Simulation summary

ordered In0.5Ga0.5Se (C2/m) was studied in PBE+D3(BJ), where its lowest optical phonon at the zone centre (negative if imaginary) equals 37.42 cm⁻¹. The (010) surface of ordered Mg0.5Zn0.5O (C2/m) (slab thickness = 7.5 Å) was studied in RPBE, where its ionization potential equals 4.2 eV. A neutral Ga vacancy (site 2 of 5) in Ga5AlN6 (Cm) (36-atom cell, from the pure elements) was studied in GGA-PBEsol, where its formation energy equals 7.6 eV. Within LDA, Ta on the Zr site (Ta_Zr) (site 2 of 2) in ordered Hf0.25Zr0.75O2 (P-4m2) (16.7% Ta substitution) is found to have a calculated widest gap near the Fermi level of 3.719 eV and a calculated gap between filled and empty levels of 0.000 eV. Within MACE-MPA-0 (machine-learned potential), an isolated sheet of Hf1 Se6 Ti1 Zr1 (P312) (1-layer slab) (remark: doubtful: it includes the strain energy of another functional's geometry) is found to have a formation energy of -1.3 eV/atom. Measurements on ZrO2 (Pca21) find a volume of 11.28 Å³/atom (diffraction). ZrO2 (Pca21) was studied in SevenNet-l3i5+D3(BJ) (machine-learned potential), where its volume equals 12 Å³/atom. Within GGA-PBEsol, a thin (001)-oriented layer of Al1 Pt1 (~7 Å thick, outermost Al replaced by Ge) is found to have a mean distance to the nearest neighbour of 2.533 Å, a height between the outermost atoms of 5.901 Å and a distance from a replaced site to the nearest atom of the rest of the film of 2.564 Å. Within LDA, molybdenum trioxide (MoO3) (P4/nmm) is found to have a highest zone-centre vibration of the computed cell of 1009 cm⁻¹. In experiments on GaNbO4 (C2), the volume is 12.59 Å³/atom (diffraction). Within GGA-PBEsol, gallium niobate (GaNbO4) (C2/m) is found to have a volume of 12 Å³/atom. Within MACE-MPA-0 (machine-learned potential), ordered In0.5AlGa0.5O3 (R3) is found to have a formation energy of -2.5 eV/atom. Al2 As1 B2 P1 Sb2 (R3m) was studied in MACE-MPA-0 (machine-learned potential), where its shear modulus (Hill average) equals 38.62 GPa, its Young's modulus (Hill average) equals 100.4 GPa, its elastic constant C11 equals 151.0 GPa, its elastic constant C12 equals 65.16 GPa, its elastic constant C13 equals 45.47 GPa and its elastic constant C33 equals 142.6 GPa. Heusler TiCo2Sn was studied in PW91 (remark: doubtful: the average over energy may be far from the value at the Fermi level itself, and can even change the other way), where its spin polarisation near the Fermi level equals 21.16 %. ordered Ga0.5Al0.5Sb0.75P0.25 (P3m1) was studied in PBE+D3(BJ), where its volume equals 27 Å³/atom. Within GGA-PBE, Pb3SnSeTe3 (P4/mmm) is found to have a volume of 34 Å³/atom. Ag6 Au1 In4 Ni1 (Cm) was studied in revTPSS (remark: doubtful: it includes the strain energy of another functional's geometry), where its formation energy equals -0.1 eV/atom. Within PBE+D3(BJ), Ga2SeS (P63mc) is found to have an electron effective mass of 0.16 m_e.